When the (311) surface plane of cubic calcium fluoride (8.2 Å thick film) is calculated with PBEsol, the computed direct band gap is 5.657 eV. Measurements on bulk CaF2 (Fm-3m) find a smallest direct gap of 12.1 eV (far-UV reflectance).
We ran r2SCAN+D3(BJ) on Li substituting for Mg in CaMgAg4 (space group F-43m) (1 in 4) and found that its DOS near E<sub>F</sub> (about ±0.4 eV) is 0.432 states/eV per atom.